First-principles data

r²SCAN+SOC gives AgGaGeSe4 (space group I-4) a valence-band spin splitting of 0.00 meV and a spin-orbit-induced spin splitting in the conduction band of 0.00 meV.
r²SCAN+rVV10 predicts that KSrPSe4 (space group P2_1/m) has a calculated VBM–CBM gap of 1.88 eV.
r²SCAN+U gives Li2ZnMnCl6 (space group R3) an electron density-of-states effective mass of 0.62 m_e, a conduction-band effective DOS at 300 K of 1.2e+19 per cm³, an energy of the next same-spin conduction band above the lowest conduction band of 0.53 eV, a hole effective mass mh* of 12 m_e, a density of states effective mass of holes of 13 m_e and an effective DOS Nv (T = 300 K) of 1.2e+21 per cm³.
r²SCAN+rVV10 predicts that K2CuBr2Cl2 (space group Cmmm) has a cell volume per atom of 30.0 Å³/atom.
HSE06 gives AgFeF5 (space group C2/c) a largest magnitude of the magnetisation integrated over one Fe-centred atomic sphere of 4.06 μB, a largest magnitude of the magnetisation integrated over one Ag-centred atomic sphere of 0.61 μB and a largest magnitude of the magnetisation integrated over one F-centred atomic sphere of 0.14 μB.
r²SCAN gives SmGa2 (space group P6/mmm) a ħω_p of 4.65 eV, a Fermi-surface rms average of vF of 6.84 ×10⁵ m/s, a ρλ of 16.1 ×10⁻¹⁶ Ω m², a lowest Drude plasma frequency of 4.17 eV, a highest plasma frequency ωp in any direction of 4.88 eV and a product of bulk resistivity and mean free path (ρ0λ) along the optimal axis of 15.1 ×10⁻¹⁶ Ω m².
r²SCAN+rVV10 gives SrPb2Sb2 (space group R-3m) a CIELAB lightness L* of 77, an a* value of 1, a b* value of -6 and a C* value in CIELAB color space of 6.
r²SCAN gives Ta2PdS5 (space group C2/m) a compression modulus of 64 GPa.
r²SCAN predicts that MgTi3N (space group Pm-3m) has a ħω_p of 3.25 eV, a Fermi-surface rms average of vF of 3.18 ×10⁵ m/s and a ρλ of 14.9 ×10⁻¹⁶ Ω m².
r²SCAN predicts that Hf3ZnN (space group Cmcm) has an imaginary part of the interband dielectric function at 3 eV of 10 and an imaginary part of the interband dielectric function at 5 eV of 7.3.
r²SCAN gives Sr2Pt3AuSi4 (space group P-4m2) a partial DOS of Sr 4d states at EF per eV and Sr atom of 0.40, a partial DOS of Pt 5d states at EF per eV and Pt atom of 0.24, a partial DOS of Au 5d states at EF per eV and Au atom of 0.14 and a partial DOS of Si 3p states at EF per eV and Si atom of 0.43.
r²SCAN+U gives Ba4NiRe2O12 (space group R-3m) an absolute value of eQV_zz/h at the rhenium nucleus of 185 MHz and a highest zero-field quadrupole resonance frequency of the Re nuclei of 55.5 MHz.
r²SCAN predicts that NiPt (space group P2/m) has an enthalpy of formation of -0.10 eV per atom. Experimentally, NiPt (P4/mmm) has a formation enthalpy of -19 kJ/mol (298 K, calorimetry).
r²SCAN+rVV10 predicts that stannite Cu2HgSiTe4 (space group I-42m) has a principal EFG component Vzz at the Cu site of -0.60 ×10²¹ V/m², a Cu-site field-gradient asymmetry parameter of 0.00, an absolute value of eQV_zz/h at the copper nucleus of 3.18 MHz, a highest zero-field quadrupole resonance frequency of the Cu nuclei of 1.59 MHz, a principal EFG component Vzz at the Si site of -0.22 ×10²¹ V/m² and a Si-site field-gradient asymmetry parameter of 0.00.
r²SCAN gives CrFeIr2 (space group Pmm2) (remark: metallic, and in good metals electrons carry most of the heat) a bulk-to-shear modulus ratio of 1.95, a compressional wave velocity of 4.95 km s⁻¹, a transverse sound velocity of 2.73 km s⁻¹, a mean sound velocity vm of 3.04 km s⁻¹, a Debye temperature of 382 K and a minimum phonon thermal conductivity of 1.0 W/m-K.
r²SCAN gives MoPt2Cu (space group P4/mmm) an unscreened Drude plasma energy of 6.13 eV, a lowest bare plasma energy over all polarisations of 5.70 eV, a localized surface plasmon resonance quality factor −ε1/ε2 at 633 nm of 0.00, a solar absorptance at zero transmittance of 33 %, a visible transmittance T_vis at a film thickness of 10 nm of 14 % and a width of the hyperbolic region of 0.00 eV.